First-principles data

PBEsol run on MnFe3PtNi (Pmm2, #25), at 2.5 GPa (remark: doubtful) finished: lattice constant a = 2.550 Å, lattice constant b = 3.571 Å, lattice constant c = 7.594 Å, density = 11.44 g/cm³, mean distance to the nearest neighbour = 2.439 Å
LDA run on Heusler TiCo2Sn (Fm-3m, #225), -1.5% biaxial strain in the (110) plane (remark: doubtful) finished: volume = 13.0 Å³/atom; vs experiment: unstrained TiCo2Sn (Fm-3m): volume = 14.02 Å³/atom (diffraction)
PBEsol run on ZrRuSi (P-62m, #189), +1.2% shear strain between [1-100] and [0001] finished: reflectance at 589 nm = 56.12 %, refractive index at 589 nm = 4.181, extinction coefficient at 589 nm = 3.357, refractive index at 193 nm = 1.971, extinction coefficient at 193 nm = 1.847
PBEsol run on Co8TiMn3Ga4 (Pm-3m, #221) finished: density = 8.795 g/cm³, mean distance to the nearest neighbour = 2.444 Å, lattice constant a = 5.665 Å, mean distance from the Ti site to its 8 nearest neighbours = 2.472 Å
PBEsol run on TiFeIrZn (F-43m), spins parallel finished: lattice constant a = 5.933 Å, density = 11.49 g/cm³, mean distance to the nearest neighbour = 2.569 Å
PBEsol run on Mg2CdHgTe4 (I-4, #82), +1.5% biaxial strain in the (001) plane finished: volume = 34.2 Å³/atom
MACE-MPA-0 (machine-learned potential) run on L21 MnCo2Al, +1.6% biaxial strain in the (110) plane finished: volume = 12.0 Å³/atom
BLYP run on Sc3GaAl2N6 (Cm, #8), -0.8% uniaxial strain along [001] finished: mean electron effective mass = 0.83 m_e
SevenNet-l3i5 (machine-learned potential) run on Na2TaBr6 (Fm-3m, #225) finished: lowest optical phonon at the zone centre (negative if imaginary) = -77.12 cm⁻¹
r2SCAN run on TaMo2B2 (P4/mbm, #127), +1.6% biaxial strain in the (001) plane finished: volume = 12.0 Å³/atom
OFR2 run on PbSe (P63mc) (remark: doubtful: the gap is so narrow that the bands may be crossed or inverted) finished: calculated smallest direct gap = 0.118 eV; vs experiment: PbSe (rocksalt, Fm-3m): smallest direct gap = 0.29 eV (300 K, direct)
r2SCAN run on In7GaAs4Bi4 (Pm), +0.5% uniaxial strain along [010] finished: lattice constant a = 7.790 Å, lattice constant b = 4.527 Å, lattice constant c = 15.01 Å, density = 6.401 g/cm³, mean distance to the nearest neighbour = 2.702 Å, shortest distance from Bi to its first shell of neighbours = 2.729 Å
PBEsol run on Ni3N (P6_322, #182), -2% uniaxial strain along [11-20] finished: volume = 9.5 Å³/atom
HSE06+D3 run on C8H6N2O2S4 (P-1, #2), at 1.5 GPa finished: longest distance from N to its first shell of neighbours = 1.445 Å, change in volume = -9.779 %
r²SCAN+D3(BJ) run on TiVSn2S8 (P-3m1, #164) finished: net magnetic moment = 0.08 μB/atom
PBEsol+D3(BJ) run on ZnIn3AsSe4 (P1, #1), P1 order with 39% unlike pairs (remark: doubtful: it includes the strain energy of another functional's geometry) finished: formation energy = -0.39 eV/atom
DD-r²SCANH run on C2H6Hg (P2_1/c, #14), +3.38% shear strain between [001] and [010] finished: calculated smallest direct gap = 6.899 eV
LAK run on Pb5S2SeTe2 (I4mm, #107), at 2 GPa finished: calculated smallest direct gap = 0.736 eV
PBEsol+DMFT run on VHf3S4Te4 (P3m1) finished: largest lasting moment of a d shell in the paramagnet = 1.498 μB, largest instantaneous moment of a d shell = 2.359 μB, mass enhancement of the quasiparticles = 2.379
HSEsol run on TaCu2 (I4/mmm, #139) finished: bulk modulus = 174 GPa
PBEsol run on Hf5Se3S (Cm, #8), on the lattice of Ti5Se3S finished: calculated band gap = 0.00 eV
OFR2 run on Mo4Ge3Sn (Amm2, #38), at 1 GPa finished: density of states within about 0.2 eV of the Fermi level = 0.776 states/eV per atom
PET-OMat-S (machine-learned potential) run on Ti5Mo4 (P-3m1, #164) finished: elastic constant C44 = 29.27 GPa, Poisson's ratio (Hill average) = 0.426, longitudinal speed of sound in a polycrystal = 5.022 km/s, transverse speed of sound in a polycrystal = 1.799 km/s, elastic Debye temperature = 240.6 K
PBEsol run on MgPb2ZnS4 (I-4, #82) finished: density = 4.943 g/cm³, mean distance to the nearest neighbour = 2.474 Å, lattice constant a = 6.278 Å, lattice constant c = 10.78 Å, mean distance from the S site to its 4 nearest neighbours = 2.614 Å